First-principles data

Task: estimate the PET-OMat-S (machine-learned potential) result for AuCuIn4 (I422).
Answer: energy of formation -0.08 eV per atom

Task: estimate the DFT (PBEsol) result for rhombohedral ScRuBi₂O₆ (R3).
Answer: energy of formation -1.68 eV per atom

Q: What does PET-MAD-S 1.6 (machine-learned potential) give for trigonal Si₂CGe (P3m1) (remark: doubtful: it includes the strain energy of another functional's geometry)?
A: The energy of formation is 0.28 eV per atom.

Task: estimate the PET-OMat-S (machine-learned potential) result for tetragonal PtRuMn₆N₂ (P4/mmm).
Answer: energy of formation -0.28 eV per atom

Task: estimate the DFT (PBE) result for monoclinic Nb₂TaN₃ (P2/m) (remark: doubtful: it includes the strain energy of another functional's geometry).
Answer: energy of formation -1.02 eV per atom

Task: estimate the DFT (r2SCAN) result for Cd2SeTe (C2).
Answer: energy of formation -0.65 eV per atom

Task: estimate the DFT (PBEsol) result for YAlBN3 (P3m1).
Answer: energy of formation -0.76 eV per atom

Task: estimate the PBE+D3 result for CdHgI4 (P-4m2) (remark: doubtful: it includes the strain energy of another functional's geometry).
Answer: energy of formation -0.69 eV per atom

Q: What does SevenNet-l3i5 (machine-learned potential) give for tetragonal Ag₃YBa₂O₆ (P4/mmm)?
A: The energy of formation is -1.57 eV per atom.

Q: What does DFT (r2SCAN) give for Hg3Zn3SeTe5 (P3m1)?
A: The energy of formation is -0.36 eV per atom.

Q: What does PBE+U give for hexagonal Cd₄CuEu (P6̄2m)?
A: The energy of formation is -0.18 eV per atom.

Q: What does PBE+D3 give for trigonal ordered Cd₀.₈Hg₀.₂S (P3m1) (ordered, space group P3m1, 20% unlike pairs) (remark: doubtful: it includes the strain energy of another functional's geometry)?
A: The energy of formation is -0.60 eV per atom.

Task: estimate the rev-vdW-DF2 result for orthorhombic ordered TaSi₀.₇₅Ge₀.₂₅ (Pmmm).
Answer: energy of formation -0.16 eV per atom

Task: estimate the optB86b-vdW result for orthorhombic Ga₂ZnSe₄ (Ama2) (remark: doubtful: it includes the strain energy of another functional's geometry).
Answer: energy of formation -0.61 eV per atom

Q: What does DFT (PBEsol) give for trigonal PbGe₃ (P3m1)?
A: The energy of formation is 0.22 eV per atom.

Task: estimate the WC result for hexagonal Co₆WTa (P6̄m2) (remark: doubtful: it includes the strain energy of another functional's geometry).
Answer: energy of formation -0.20 eV per atom

Task: estimate the AM05 result for trigonal Mg₆S₄SeTe (P3m1).
Answer: energy of formation -1.19 eV per atom

Task: estimate the DFT (PBE) result for orthorhombic ordered Ca₀.₅Sr₀.₅SnO₃ (Pmm2).
Answer: energy of formation -2.11 eV per atom

Experimentally, TiO2 (P42/mnm) has a formation enthalpy of -943.9 kJ/mol (298 K, CODATA review of thermochemical data).
Q: What does SevenNet-l3i5 (machine-learned potential) give for hexagonal TiO₂ (P6₃/mmc)?
A: The energy of formation is -3.02 eV per atom.

Task: estimate the WC result for trigonal ordered Si₀.₃₁₂₅Ge₀.₆₈₇₅ (P3m1) (remark: doubtful: it includes the strain energy of another functional's geometry).
Answer: energy of formation 0.03 eV per atom

Q: What does DFT (PBEsol) give for A15 Nb3Ga (Pm-3n)?
A: The energy of formation is -0.21 eV per atom.

Q: What does SevenNet-0 (machine-learned potential) give for orthorhombic Cu₂YKO₄ (Amm2)?
A: The energy of formation is -1.53 eV per atom.

Task: estimate the r²SCAN+rVV10 result for zinc-blende Si₀.₅Ge₀.₅ (F4̄3m) (remark: doubtful: it includes the strain energy of another functional's geometry).
Answer: energy of formation 0.02 eV per atom

Task: estimate the optB88-vdW result for trigonal SnZrHfTe₆ (P3m1) (remark: doubtful: it includes the strain energy of another functional's geometry).
Answer: energy of formation -0.66 eV per atom